DFT results

Q: What does rMS-RPBEl give for the neutral Mg vacancy (next to 10 Mg and 2 Sn) in SnNiMg14 (space group P-6m2, hexagonal) (32-atom simulation cell, with respect to the elemental phases) (remark: doubtful: it includes the strain energy of another functional's geometry)?
A: The formation energy is 0.78 eV.

Q: What does HISS give for the (110) CoRhHfSc surface (space group F-43m, cubic) (11.2 Å thick film)?
A: The work function is 4.18 eV.

Q: What does r²SCAN give for the (001) GaMnGe surface (space group I4/mmm, tetragonal) (17.2 Å thick film) (remark: doubtful)?
A: The work function is 4.96 eV.

Q: What does PET-MAD-S 1.6+D3(BJ) (machine-learned potential) give for Hg3Cd3Mg2Se2Te6 (space group P1, triclinic)?
A: The bulk modulus is 41 GPa.

Q: What does PBEsol give for the (010) Zn2Cd3Se2Te3 surface (space group Imm2, orthorhombic) (8.7 Å thick film)?
A: The surface energy is 0.29 J/m2.

Task: estimate the LDA result for the (100) CuSrSeF surface (space group P4/nmm, tetragonal) (8.0 Å thick film).
Answer: theoretical smallest direct gap 1.087 eV
In the lab, CuSrSeF (P4/nmm) shows an optical gap of 2.8 eV (at an unstated temperature, by optical transmission, on a film).

Task: estimate the r²SCAN result for F substituting for O in FrYO2 (space group P63/mmc) (1 in 16).
Answer: lattice constant a 3.583 Å, lattice constant c 14.05 Å, mean distance from the doped site to its 3 nearest neighbours 2.471 Å and change in volume per atom 1.387 %

Q: What does MACE-MPA-0 (machine-learned potential) give for Bi4Y5La3As2Te2 (space group Cm, monoclinic)?
A: The shear modulus (Hill average) is 32.25 GPa, the Young's modulus (Hill average) is 80.88 GPa, the highest zone-centre vibration of the computed cell is 167.5 cm⁻¹, the energy of mixing from La4Bi2AsTe and Y4Bi2AsTe in the P2/m structure is 19.34 meV/atom, the Poisson's ratio (Hill average) is 0.254 and the longitudinal speed of sound in a polycrystal is 3.737 km/s.

Q: What does HSE06+BSE give for Ge4N4SO (space group Cm, monoclinic)?
A: The refractive index at 589 nm with excitons is 2.217.

Task: estimate the optB88-vdW result for Al8Sc8SO23 (space group P1, triclinic).
Answer: theoretical widest gap near the Fermi level 4.009 eV and theoretical gap between filled and empty levels 4.009 eV

Task: estimate the mBEEF result for a Sr-for-Ba substitution in C14 Laves phase Mg2Ba (1 in every 12 substituted).
Answer: density of states within about 0.4 eV of the Fermi level 0.752 states/eV per atom

Q: What does PBEsol give for a (010) film of Zr2O (about 8 Å thick, with Ti for the outermost Zr)?
A: The theoretical band gap is 0.00 eV.